DFT results

| Formula | Symmetry | Case | Functional | Remark | Result | experiment |
|---|---|---|---|---|---|---|
| ZnCaO2 | #115 | - | rigid-ion Morse (force field) | doubtful: it relaxed to a cell whose proportions differ from the given one's by over 8% | incompressibility 105 GPa | - |
| AlRuY2O6 | #225 | - | PBE | - | ρ 5.994 g/cm3; mean nearest-neighbour (NN) spacing 2.028 Å; unit-cell parameter a 7.636 Å; mean distance between the ruthenium site and the 6 closest atoms 1.975 Å | - |
| YCrO3 | Pnma | -1% biaxial strain in the (100) plane | r2SCAN | not the ground state | net magnetization 0.6 μB per atom | - |
| RuCaO2Se | #123 | at 10 GPa | PBE | doubtful | net magnetization 0.1 μB per atom | - |
| Cd2MgS2Se | #156 | - | PBEsol | - | incompressibility 56 GPa | - |
| NbTiO4 | #4 | - | MACE-MPA-0 (machine-learned potential) | - | lowest zone-centre optic mode frequency (negative when imaginary) 97.60 cm^-1 | - |
| barium orthoplumbate | #139 | on the lattice of Ba2HfO4 | LDA | - | calculated band-gap energy 1.4 eV | unstrained Ba2PbO4 (tetragonal, I4/mmm): band gap 1.7 eV (powder) |
| AlB3N2As2 | #156 | - | r2SCAN+rVV10 | - | V/N 12 Å³ per atom | - |
| GeAl2SiO6 | #187 | at 3 GPa | revPBE | - | calculated band-gap energy 0.0 eV | - |
| GaInN2 | #156 | at 2 GPa | PBE | without LO-TO splitting | highest phonon wavenumber at q = 0 (without LO–TO splitting) 634 cm^-1 | - |
| Ga4PAs3 | #38 | - | PBE | - | unit-cell parameter a 4.022 Å; b 8.045 Å; c lattice constant 11.37 Å; ρ 4.826 g/cm3; mean nearest-neighbour (NN) spacing 2.440 Å | - |
| tungsten(IV) sulfide | - | nanosheet, +3% uniaxial strain along a shortest lattice vector | PBE0@PBE | - | CBM depth below vacuum 3.6 eV | - |
| Sn8CdMgSe10 | #156 | - | PBEsol | - | enthalpy of formation -0.4 eV atom⁻¹ | - |
| double perovskite strontium copper tungstate | - | -3% uniaxial strain along [100] | PBE | - | net magnetization 0.1 μB per atom | - |
| Ge3Si2 | #160 | - | Tersoff (force field) | - | V/N 22 Å³ per atom | - |
| CrNiK2F7 | #74 | - | PBE+U | - | enthalpy of formation -2.9 eV atom⁻¹ | - |
| HgK2As | #194 | - | PET-MAD-S 1.6 (machine-learned potential) | - | incompressibility 20 GPa | - |
| CoFe | Cmmm | - | AM05 | - | net magnetization 2.2 μB per atom | CoFe (Pm-3m): saturation moment per atom 2.42 μB (ordered alloy) |
| Al2GaN3 | #156 | - | PET-MAD-S 1.6 (machine-learned potential) | - | Hill-averaged shear modulus GH 120.4 GPa; modulus of elasticity (Hill average) 299.2 GPa; C11 370.5 GPa; C12 122.1 GPa; C13 96.04 GPa; C33 372.6 GPa | - |
| ZrHf2C3 | #69 | - | PBEsol | - | DOS near EF (about ±0.4 eV) 0.143 states/eV per atom | - |
| Sc3Y2N5 | #166 | -2% uniaxial strain along [0001] | PBEsol | - | unit-cell parameter a 3.289 Å; c lattice constant 39.28 Å; ρ 5.180 g/cm3; mean nearest-neighbour (NN) spacing 2.289 Å; shortest N–neighbor distance in the first coordination shell 2.269 Å; longest N–neighbour distance in the first coordination sphere 2.362 Å | - |
| nickel tungsten oxide | #13 | spins alternating (001) planes | PBE+U | - | net magnetization 0.0 μB per atom | - |
| Pd2Se3S | #4 | - | PBEsol | - | calculated band-gap energy 0.0 eV | - |
| Zn8S7Se | P3m1 | - | Stillinger-Weber (force field) | - | V/N 20 Å³ per atom | - |